## orthorhombic KScSn2O6 (Amm2), at 4 GPa
DFT-LDA results
cell volume per atom: 12.6 A^3/atom

## tetragonal GeSc2Se2Te2 (I-4m2), +0.8% biaxial strain in the (001) plane
SevenNet-l3i5 (machine-learned potential) results
strain-induced change in total energy: 1.286 meV/atom
mean biaxial stress (tension positive): 0.939 GPa

## tetragonal LaYAl2O6 (I-42m), -1.2% biaxial strain in the (001) plane
GGA-PBEsol results
cell parameter a: 5.199 angstrom
unit cell dimension c: 7.614 angstrom
ρ: 6.096 g/cm^3
mean NN distance: 1.988 angstrom
d_min(La–first shell): 2.477 angstrom
maximum first-shell La–neighbour separation r_max: 2.858 angstrom

## V7ZnO12 (P-1)
PBE+U results
formation energy from the elements: -2.26 eV/atom

## orthorhombic Rb2MnSe2 (Ibam), +3.6% shear strain between [010] and [100]
GGA-PBE results
highest spin moment of any atom: 4.136 Bohr magnetons
strain-induced change in total energy: 1.002 meV/atom
shear stress: 0.258 GPa

## cubic Rb2HgCrF6 (Fm-3m)
GGA-PBE results
electronic DOS in a window of about ±0.2 eV centered on the Fermi energy: 0.896 states/eV per atom
elastic stiffness coefficient c11: 27.93 GPa
elastic stiffness coefficient c12: -3.93 GPa
elastic stiffness coefficient c44: -2.81 GPa
highest spin moment of any atom: 2.170 Bohr magnetons

## rhombohedral YScInAlO6 (R3), +3% uniaxial strain along [1-100], other dimensions held
SevenNet-0 (machine-learned potential) results
strain-induced change in total energy: 9.076 meV/atom
uniaxial tensile stress (negative in compression): 7.779 GPa

## α-MnAs
PET-OMat-S (machine-learned potential) results
cell volume per atom: 15.8 A^3/atom
expt.: MnAs (Pnma): volume 16.73 Å³/atom (diffraction)

## zincblende CuBr, +1.6% uniaxial strain along [110]
GGA-PBEsol results
remark: without LO-TO splitting
highest Γ-point phonon frequency: 145 cm⁻¹
expt.: unstrained CuBr (F-43m): highest zone-centre phonon 138 cm⁻¹ (single crystal, 80 K, Raman)

## rhombohedral ordered In0.8Al0.2P (R3m)
DFT-LDA results
formation energy from the elements: -0.27 eV/atom

## orthorhombic TiWN2 (Pmm2)
GGA-PBEsol results
cell volume per atom: 9.7 A^3/atom

## trigonal InGa3N3As (P3m1)
DFT-LDA results
electronic DOS in a window of about ±0.2 eV centered on the Fermi energy: 0.118 states/eV per atom

## hexagonal TaB2 (P63/mmc)
rev-vdW-DF2 results
remark: doubtful: it includes the strain energy of another functional's geometry
formation energy from the elements: -0.67 eV/atom
expt.: TaB2 (hexagonal, P6/mmm): formation enthalpy -209.3 kJ/mol, or -0.7231 eV/atom

## cubic Fe3Co (Pm-3m)
GGA-PBE results
remark: doubtful
⟨v_F⟩: 2.256 10⁵ m/s

## hexagonal LuAuGe (P63mc), +1.5% uniaxial strain along [11-20]
AM05 results
strain-induced change in total energy: 1.806 meV/atom
uniaxial tensile stress (negative in compression): 1.872 GPa

## TiWAl6 (P4/mmm), -1.6% biaxial strain in the (001) plane
GGA-PBE results
computed band gap E_g: 0.00 eV

## monoclinic Hf2TiCrN4 (P2/m)
MACE-MPA-0 (machine-learned potential) results
cell volume per atom: 10.4 A^3/atom

## tetragonal Ba2HfTaO6 (P4/mmm), -3.6% uniaxial strain along [001]
GGA-PBE results
cell volume per atom: 14.2 A^3/atom

## monoclinic Ba2Bi2O5 (P21/c)
MS2 results
remark: doubtful
harmonic average of the effective mass of holes over crystal directions: 1.132 m_0

## rhombohedral CaLu2ZrCu4 (R-3m), -0.75% uniaxial strain along [0001]
GGA-PBE results
strain averaged over the two transverse directions: 0.187 %

## monoclinic GeC (Pm)
rVV10 results
electronic DOS in a window of about ±0.2 eV centered on the Fermi energy: 0.231 states/eV per atom

## ZnSnN2 (R-3m)
PBE+D3(BJ) results
cell volume per atom: 11.5 A^3/atom

## orthorhombic TiHf2NbO8 (Pmmm), -1.2% biaxial strain in the (100) plane
GGA-PBEsol results
maximum first-shell Hf–neighbour separation r_max: 2.072 angstrom
lattice strain Δd/d_0 of the (100) planes: 0.927 %

## rhombohedral ZrAgTeSe (R3m), at 2 GPa
BLYP results
computed band gap E_g: 0.00 eV